Task: estimate the HSE06 result for InAl4As3Bi2 (Imm2) (remark: doubtful: it includes the strain energy of another functional's geometry).
Answer: ΔH_f -0.3 eV/atom

Task: estimate the PBEsol result for AlCuRh (P3̄m1).
Answer: frequency of the lowest Γ-point optical mode (negative values denote imaginary frequencies) 128.0 1/cm

Q: What does r2SCAN give for MnCrAlB2 (C2/m)?
A: The aggregate compressional wave velocity V_P is 9.427 km/s, the speed of sound (shear waves, polycrystal) is 5.810 km/s and the Debye temperature Θ_D from the average sound velocity is 915.2 K.

Measurements on unstrained AgAlS2 (P3m1) find a volume of 18.14 Å³/atom (diffraction).
Task: estimate the PET-OMAD-S (machine-learned potential) result for AgAlS2 (P3m1) (+1.5% biaxial strain in the (11-20) plane).
Answer: cell volume per atom 18 Å³/atom

Q: What does PBEsol give for BGa₂InPSb₃ (Cm)?
A: The ΔH_f is 0.1 eV/atom.

Measurements on HgTe (F-43m) find a thermal conductivity of 2 W/(m K) (298 K, undoped). Measurements on unstrained HgTe (F-43m) find a thermal conductivity of 0.02 W/(cm K), or 2 W/(m K). Measurements on unstrained HgTe (zincblende, F-43m) find a thermal conductivity of 2.1 W/(m K) (polycrystal, 293 K, lattice part).
Task: estimate the r2SCAN result for HgTe (F4̄3m) (+2.4% (001) biaxial strain) (remark: doubtful: two programs disagree under PBEsol).
Answer: lattice thermal conductivity at 300 K, averaged over x, y and z 1.502 W m⁻¹ K⁻¹, 300 K lattice thermal conductivity (LTC) transverse to the c axis 1.516 W m⁻¹ K⁻¹, lattice thermal conductivity parallel to c (300 K) 1.476 W m⁻¹ K⁻¹ and directionally averaged lattice thermal conductivity at 300 K without isotope scattering 1.506 W m⁻¹ K⁻¹

Task: estimate the HSE06 result for Cl₃InLi₂ (Immm).
Answer: frequency of the lowest Γ-point optical mode (negative values denote imaginary frequencies) -27.02 1/cm

When unstrained AlN (P63mc) is measured, the volume is 10.43 Å³/atom (diffraction).
Q: What does HSEsol give for zinc-blende AlN (under uniaxial strain of -3% in the [110] direction)?
A: The cell volume per atom is 10 Å³/atom.

Task: estimate the r2SCAN result for Ca₃CoO₆ (C2/m) (remark: without LO-TO splitting).
Answer: top zone-centre optical mode 695 1/cm

Task: estimate the PBEsol result for In₅Zn (Cmmm) (remark: without LO-TO splitting).
Answer: top zone-centre optical mode 124 1/cm

Task: estimate the r2SCAN+SOC result for NbVRu (I4mm).
Answer: density of states within about 0.2 eV of the Fermi energy 0.782 states/eV per atom and average Fermi velocity 4.155 10⁵ m/s

Task: estimate the r2SCAN result for ZrTa2C3 (Immm).
Answer: density of states within about 0.2 eV of the Fermi energy 0.276 states/eV per atom

Q: What does AM05 give for CsNa₂Sb (Fm3̄m)?
A: The elastic tensor component C44 is 5.91 GPa, the ν_H is 0.295, the aggregate compressional wave velocity V_P is 2.731 km/s, the speed of sound (shear waves, polycrystal) is 1.472 km/s and the Debye temperature Θ_D from the average sound velocity is 153.2 K.

Q: What does SevenNet-0 (machine-learned potential) give for InLa₅ (P4/mmm) (remark: doubtful: it relaxed to a cell whose proportions differ from the given one's by over 8%; without LO-TO splitting)?
A: The top zone-centre optical mode is 82 1/cm.

Task: estimate the EAM (force field) result for ZrTiMoPd (F-43m) (remark: without LO-TO splitting).
Answer: top zone-centre optical mode 213 1/cm

Q: What does LDA give for Ag₂BrCs₃ (P4/mmm)?
A: The frequency of the lowest Γ-point optical mode (negative values denote imaginary frequencies) is 34.11 1/cm.

Q: What does GAM give for CuNi₂PdSc₄ (R3̄m) (+1% (101̄0) biaxial strain)?
A: The density of states within about 0.2 eV of the Fermi energy is 0.762 states/eV per atom, the E_strained − E_unstrained is 1.514 meV atom⁻¹ and the average in-plane stress (tensile positive) is 1.616 GPa.

Task: estimate the r2SCAN result for BaMgO₈S₂ (R3̄) (-1.2% (101̄0) biaxial strain).
Answer: a 4.917 Å, lattice parameter c 21.70 Å, calculated density 3.918 g/cm^3, avg. NN distance r_NN 1.641 Å, minimum distance from Ba to its nearest neighbors 2.850 Å and maximum distance from Ba to its first-shell neighbors 3.026 Å

Task: estimate the PBEsol result for CCr₂Sn (P6₃/mmc) (at the lattice parameters of V₂CSn).
Answer: density of states within about 0.2 eV of the Fermi energy 0.801 states/eV per atom, spin polarization around the Fermi energy 14.50 % and highest spin magnetic moment among all atomic sites 0.936 μ_B

Q: What does PBEsol give for PdV₈ (I4/mmm) (at 4.5 gigapascals) (remark: without LO-TO splitting)?
A: The top zone-centre optical mode is 342 1/cm.

Q: What does r2SCAN give for K2RbTlI4 (P2/m)?
A: The ΔH_f is -1.6 eV/atom.

Q: What does HSE06 give for Ga₄InMgS₈ (F4̄3m) (remark: without LO-TO splitting)?
A: The top zone-centre optical mode is 381 1/cm.

Q: What does PBEsol+D3(BJ) give for Ba4Sn2SeS7 (P1) (remark: doubtful: it includes the strain energy of another functional's geometry)?
A: The ΔH_f is -1.5 eV/atom.

Q: What does optB88-vdW give for AlHgInTe₄ (I4̄)?
A: The cell volume per atom is 35 Å³/atom.